Relaxed structures from a DFT study of GaSb (F-43m) with Ge on 1.56% of the Ga sites (2.7×10²⁰ cm⁻³); periodic array of neutral dopants, at the undoped r2SCAN+rVV10 lattice

They can include metastable forms, forms that only their symmetry keeps from distorting, and reference structures, such as a clean host or a free molecule. Many lattices were held, and may come from another functional.

A doped cell (63 Ga, 1 Ge and 64 Sb atoms), relaxed in r2SCAN on the undoped crystal's lattice:
128
Lattice="0 12.2093 12.2093 12.2093 0 12.2093 12.2093 12.2093 0" pbc="T T T"
Ge 0 0 0
Ga 6.105 6.105 -0.001
Sb 1.546 1.546 1.546
Sb 4.577 4.577 1.528
Sb 7.632 7.632 1.528
Sb 10.663 10.663 1.546
Ga 6.105 3.052 3.052
Ga 3.052 6.105 3.052
Ga 9.157 6.105 3.052
Ga 6.105 9.157 3.052
Sb 4.577 1.528 4.577
Sb 1.528 4.577 4.577
Sb 7.631 4.579 4.579
Sb 4.579 7.631 4.579
Sb 10.682 7.632 4.577
Sb 7.632 10.682 4.577
Sb 13.736 10.683 4.587
Sb 10.683 13.736 4.587
Ga 6.105 -0.001 6.105
Ga 3.052 3.052 6.105
Ga 9.157 3.052 6.105
Ga -0.001 6.105 6.105
Ga 6.105 6.105 6.105
Ga 12.211 6.105 6.105
Ga 3.052 9.157 6.105
Ga 9.157 9.157 6.105
Ga 6.105 12.211 6.105
Ga 12.209 12.209 6.111
Sb 7.632 1.528 7.632
Sb 4.579 4.579 7.631
Sb 10.682 4.577 7.632
Sb 1.528 7.632 7.632
Sb 7.631 7.631 7.631
Sb 13.736 7.631 7.631
Sb 4.577 10.682 7.632
Sb 10.682 10.682 7.631
Sb 16.788 10.683 7.631
Sb 7.631 13.736 7.631
Sb 13.736 13.736 7.631
Sb 10.683 16.788 7.631
Ga 6.105 3.052 9.157
Ga 3.052 6.105 9.157
Ga 9.157 6.105 9.157
Ga 6.105 9.157 9.157
Ga 12.21 9.157 9.157
Ga 9.157 12.21 9.157
Ga 15.262 12.209 9.157
Ga 12.209 15.262 9.157
Sb 10.663 1.546 10.663
Sb 7.632 4.577 10.682
Sb 13.736 4.587 10.683
Sb 4.577 7.632 10.682
Sb 10.682 7.631 10.682
Sb 16.788 7.631 10.683
Sb 1.546 10.663 10.663
Sb 7.631 10.682 10.682
Sb 13.736 10.683 10.683
Sb 19.832 10.683 10.683
Sb 4.587 13.736 10.683
Sb 10.683 13.736 10.683
Sb 16.787 13.736 10.682
Sb 7.631 16.788 10.683
Sb 13.736 16.787 10.682
Sb 10.683 19.832 10.683
Ga 6.105 6.105 12.211
Ga 12.209 6.111 12.209
Ga 9.157 9.157 12.21
Ga 15.262 9.157 12.209
Ga 6.111 12.209 12.209
Ga 12.209 12.209 12.209
Ga 18.308 12.209 12.209
Ga 9.157 15.262 12.209
Ga 15.262 15.262 12.21
Ga 21.357 15.271 12.229
Ga 12.209 18.308 12.209
Ga 15.271 21.357 12.229
Sb 10.683 4.587 13.736
Sb 7.631 7.631 13.736
Sb 13.736 7.631 13.736
Sb 4.587 10.683 13.736
Sb 10.683 10.683 13.736
Sb 16.787 10.682 13.736
Sb 7.631 13.736 13.736
Sb 13.736 13.736 13.736
Sb 19.832 13.736 13.736
Sb 10.682 16.787 13.736
Sb 16.788 16.788 13.736
Sb 13.736 19.832 13.736
Ga 12.209 9.157 15.262
Ga 9.157 12.209 15.262
Ga 15.262 12.21 15.262
Ga 21.357 12.229 15.271
Ga 12.21 15.262 15.262
Ga 18.311 15.265 15.265
Ga 24.399 15.271 15.271
Ga 15.265 18.311 15.265
Ga 21.363 18.317 15.265
Ga 12.229 21.357 15.271
Ga 18.317 21.363 15.265
Ga 15.271 24.399 15.271
Sb 10.683 7.631 16.788
Sb 7.631 10.683 16.788
Sb 13.736 10.682 16.787
Sb 10.682 13.736 16.787
Sb 16.788 13.736 16.788
Sb 13.736 16.788 16.788
Sb 19.84 16.788 16.788
Sb 16.788 19.84 16.788
Ga 12.209 12.209 18.308
Ga 15.265 15.265 18.311
Ga 21.363 15.265 18.317
Ga 18.314 18.314 18.314
Ga 15.265 21.363 18.317
Ga 21.363 21.363 18.311
Sb 10.683 10.683 19.832
Sb 13.736 13.736 19.832
Sb 16.788 16.788 19.84
Sb 19.84 19.84 19.84
Ga 15.271 12.229 21.357
Ga 12.229 15.271 21.357
Ga 18.317 15.265 21.363
Ga 15.265 18.317 21.363
Ga 21.363 18.311 21.363
Ga 18.311 21.363 21.363
Ga 24.399 21.357 21.357
Ga 21.357 24.399 21.357
Ga 15.271 15.271 24.399
Ga 21.357 21.357 24.399
